AsI3F6 (P-1): theory against experiment

### Volume
| source | value | notes |
|---|---|---|
| r²SCAN+rVV10 | 22.15 Å³/atom | calculated |
| lab | 24.08 Å³/atom | diffraction |